First-principles data

ZnO (P4/mmm), -1.2% biaxial strain in the (001) plane
functional: DFT-LDA
cell volume per atom: 13 Å³/atom
experimental value: unstrained ZnO (P63mc): volume = 11.90 Å³/atom (298 K, diffraction)

Sr2HfTiO6 (Amm2)
functional: r2SCAN meta-GGA
remark: doubtful: it includes the strain energy of another functional's geometry
ΔEf: -3.6 eV per atom

Al1 As2 In5 P4 (P3m1, No. 156), (0001) plane strained biaxially by -3%
functional: DFT (PBEsol)
energy relative to the unstrained structure: 21.13 meV per atom
average in-plane stress (tensile positive): -4.538 GPa

Ni1 Ru1 Si4 (C2/m, No. 12)
functional: MS2
mean density of states in a window of roughly ±0.4 eV centred on EF: 0.238 states/eV per atom

ordered Hf0.25Zr0.75O2 (P-4m2, No. 115), uniaxial [110] strain of +2.4%
functional: DFT (PBEsol)
electron band mass: 0.79 m_e

ordered Sn0.5Ge0.5SSe, atomically thin sheet
functional: RPBE
remark: doubtful
ionization potential (IP): 5.5 eV

Ir2 Pt1 Si4 Ti1 (Pm, No. 6), +3% uniaxial deformation along [001], cell otherwise fixed
functional: DFT (PBEsol)
average nearest-neighbor distance: 2.443 Å
shortest Ir–neighbor distance in the first coordination shell: 2.376 Å
maximum first-shell Ir–neighbour separation r_max: 3.151 Å

Hf5C4N (R-3m)
functional: revTPSS
mean density of states in a window of roughly ±0.2 eV centred on EF: 0.149 states/eV per atom

CeNi4Cd (F-43m)
functional: DFT (PBE)
cell parameter a: 7.088 Å
theoretical density: 9.091 g/cm^3
average nearest-neighbor distance: 2.637 Å
shortest Cd–neighbor distance in the first coordination shell: 2.936 Å
maximum first-shell Cd–neighbour separation r_max: 3.069 Å
experimental value: a = 7.069 Å (diffraction)

magnesium tin nitride (Ima2, No. 46)
functional: LAK
theoretical band gap: 0.4 eV
experimental value: MgSnN2 (alloy, Fm-3m): band gap = 2.3 eV

C1 Hf2 N3 Zr2 (R3m, No. 160), uniaxial [0001] strain of +3%
functional: DFT (PBEsol)
cell parameter a: 3.195 Å
cell length c: 32.52 Å
theoretical density: 10.28 g/cm^3
average nearest-neighbor distance: 2.266 Å
shortest Hf–neighbor distance in the first coordination shell: 2.236 Å
maximum first-shell Hf–neighbour separation r_max: 2.325 Å

La1 Na1 O1 S1 (P4/nmm, No. 129)
functional: DFT (PBEsol)
reciprocal of the direction-averaged inverse hole effective mass: 0.749 m_e

Mo1 N7 W6 (Cm, No. 8)
functional: SevenNet-l3i5 (machine-learned potential)
cell volume per atom: 10 Å³/atom

Ta4PBr (P4mm)
functional: MACE-MPA-0 (machine-learned potential)
C44: 17.65 GPa
Poisson's ratio (Hill): 0.260
longitudinal sound speed in the polycrystalline material: 2.978 km/s
transverse sound velocity vt of the polycrystalline aggregate: 1.696 km/s
Debye characteristic temperature from elastic data: 207.6 K

alpha-quartz silica
functional: DFT-LDA
remark: doubtful: it includes the strain energy of another functional's geometry
structural energy difference relative to the P6222 form: -21.11 meV per atom

C2 Pb1 Si2 Sn1 (P3m1, No. 156)
functional: PET-OMat-S (machine-learned potential)
remark: doubtful: it includes the strain energy of another functional's geometry
ΔEf: 0.1 eV per atom

Fe1 Ge1 Ni1 (P6_3/mmc, No. 194)
functional: LDA (VWN)
net magnetization: 0.7 Bohr magnetons per atom

Ni2GeSi (P21/m)
functional: SevenNet-0 (machine-learned potential)
ΔEf: -0.4 eV per atom

lithium aluminum telluride (R3m, No. 160)
functional: PET-OMat-S (machine-learned potential)
incompressibility: 26 GPa

B4 Mn1 Ta1 (Pmmm, No. 47)
functional: r2SCAN meta-GGA
remark: doubtful: it includes the strain energy of another functional's geometry
ΔEf: -0.5 eV per atom

MgYAuPb (F-43m)
functional: DFT (PBE)
cell parameter a: 7.229 Å
theoretical density: 9.095 g/cm^3
average nearest-neighbor distance: 3.130 Å
shortest Y–neighbor distance in the first coordination shell: 3.130 Å
maximum first-shell Y–neighbour separation r_max: 3.130 Å

ordered AlP0.25As0.5Sb0.25 (Cm, No. 8)
functional: optB86b-vdW
remark: doubtful: it includes the strain energy of another functional's geometry
ΔEf: -0.4 eV per atom

Hf1 I2 P2 Sn1 (Pm, No. 6)
functional: DFT (PBEsol)
mean density of states in a window of roughly ±0.2 eV centred on EF: 0.328 states/eV per atom

hexagonal close-packed lanthanum, under biaxial strain of +1.6% in the (0001) plane, other dimensions fixed
functional: TPSS
remark: doubtful
⟨vF⟩: 3.321 10⁵ m/s

Bi1 Sb1 Te3, atomically thin sheet
functional: DFT (PBEsol)
electron band mass: 0.09 m_e

Au1 Li1 O1 (I4/mmm, No. 139)
functional: r2SCAN+D3(BJ)-ATM
cell volume per atom: 13 Å³/atom

alpha-Cs3Sb2Cl9 (P321)
functional: DFT (PBEsol)
cell parameter a: 7.544 Å
cell length c: 9.233 Å
theoretical density: 3.508 g/cm^3
average nearest-neighbor distance: 2.823 Å
experimental value: a = 7.633, c = 9.345 Å (diffraction)

Li2InSn (P63/mmc), at 2 GPa
functional: MACE-MPA-0 (machine-learned potential)
cell volume per atom: 22 Å³/atom

manganese(II) sulfide (R-3m, No. 166), uniaxial [0001] strain of -0.8%
functional: DFT (PBE)
cell volume per atom: 17 Å³/atom
experimental value: unstrained MnS (F-43m): volume = 21.95 Å³/atom (diffraction)

Eu1 Ga3 Zn1 (Pm-3m, No. 221)
functional: PBE+U
cell volume per atom: 21 Å³/atom

Cl6 Cs2 Cu1 Sc1 (P-3m1, No. 164), (11-20) plane strained biaxially by -0.5%
functional: DFT (PBEsol)
remark: doubtful
reciprocal of the direction-averaged inverse hole effective mass: 5.943 m_e

Al2 C2 Ca3 Hf3 (P-4m2, No. 115), uniaxial [110] strain of +0.5%
functional: DFT (PBE)
average lateral strain: -0.095 %